Calculated properties

[SevenNet-0 (machine-learned potential)] C1 Mo2 N3 Nb2 (space group P2/m, No. 10): average volume per atom = 10.8 Å3/atom
[GGA-PBEsol] Cl1 Li4 N1 (space group R3̄m, No. 166): elastic stiffness coefficient c33 = 76.03 GPa, elastic stiffness coefficient c44 = 27.76 GPa
[GGA-PBEsol] cubic cesium hexafluoroaluminate (space group Fm3̄m, No. 225), -1% uniaxial strain along [111]: average volume per atom = 19.6 Å3/atom [measured: unstrained Cs3AlF6 (Fm-3m): volume 20.26 Å³/atom (diffraction)]
[r2SCAN meta-GGA] B2 lithium fluoride: average volume per atom = 7.9 Å3/atom [measured: LiF (Fm-3m): volume 8.17 Å³/atom (diffraction)]
[GGA-PBE] Ge1 In2 S1 Te3, freestanding sheet: density of electronic states g(E) within roughly 0.2 eV on either side of the Fermi level = 0.282 states/eV per atom
[WC] GeBi2SeTe3, sheet (remark: doubtful): ionization potential (IP) = 5.11 eV
[rSCAN] Ga1 Ge2 Sb1 Te5 (space group P3m1, No. 156), at 1 GPa: calculated band gap = 0.00 eV
[DFT-LDA] Nb3Mo3NiAl (space group Pmm2): calculated band gap = 0.00 eV
[DFT-LDA] cubic perovskite cesium lead iodide, at 2 GPa: calculated band gap = 0.63 eV
[PBE+D3(BJ)] gallium(II) sulfide (GaS) (space group P6₃mc, No. 186), on the lattice of GaSe: calculated band gap = 0.86 eV [measured: unstrained GaS (layered hexagonal, P63/mmc): band gap 2.52 eV (photoconductivity spectroscopy)]
[r2SCAN meta-GGA] intermetallic AlCu (space group Pmmn, No. 59), +3.6% biaxial strain in the (010) plane: density of electronic states g(E) within roughly 0.2 eV on either side of the Fermi level = 0.258 states/eV per atom, Fermi-surface average of vF = 8.632 10⁵ m/s, mean in-plane stress σ∥ (positive = tensile) = 3.317 GPa
[MACE-MPA-0 (machine-learned potential)] yttrium indium gallium oxide (Y₂InGaO₆) (space group P6̄m2, No. 187): wavenumber of the lowest-lying optical phonon at the Brillouin zone centre (negative if imaginary) = 42.32 cm⁻¹
[PBE+U] magnesium chromium oxide (MgCr₄O₇) (space group C2/c, No. 15): net spin moment = 1.00 μB per atom
[GFN1-xTB (tight binding)] ordered MoS₁.₅Se₀.₅, freestanding sheet, +2% biaxial strain in its plane: electron band mass = 0.53 mₑ
[GGA-PBE] intermetallic CoCuAl₂ (space group P4/mmm, No. 123), +1.5% uniaxial strain along [100]: average volume per atom = 12.5 Å3/atom
[LAK] Sr2LaNbO6 (space group P4/mmm): average volume per atom = 16.6 Å3/atom
[PBE+D3(BJ)] Sn4SeTe7 (space group Pm): average distance from the Sn site to its 8 nearest neighbors = 3.263 Å
[MACE-MPA-0 (machine-learned potential)] lithium copper cobalt oxide (Li₄CuCoO₄) (space group P2/m, No. 10): wavenumber of the lowest-lying optical phonon at the Brillouin zone centre (negative if imaginary) = 103.3 cm⁻¹
[PBE+D3(BJ)] Bi1 S1 Sb1 Te2 (space group R3m, No. 160): unit-cell parameter a = 4.193 Å, c = 29.16 Å, density = 6.934 g/cm³, mean nearest-neighbor separation = 2.964 Å
[rSCAN] 21R-silicon carbide (space group R3m, No. 160): electron band mass = 0.50 mₑ [measured: SiC (α, P63mc): electron mass 0.6 m_e (averaged effective mass)]
[HSE06@PBE] SnGeSi2O8 (space group C2), -1.2% biaxial strain in the (100) plane: calculated smallest direct gap = 5.139 eV
[GGA-PBE] N8 Si1 Ti5 (space group I4̄, No. 82), +2% uniaxial strain along [100]: electron band mass = 1.31 mₑ
[PBE+U] lanthanum vanadium bismuth oxide (LaVBiO₆) (space group P3̄1c, No. 163): E_f = -2.46 eV atom⁻¹
[GGA-PBE] intermetallic VPtNi (space group C2/c, No. 15): density of electronic states g(E) within roughly 0.2 eV on either side of the Fermi level = 0.770 states/eV per atom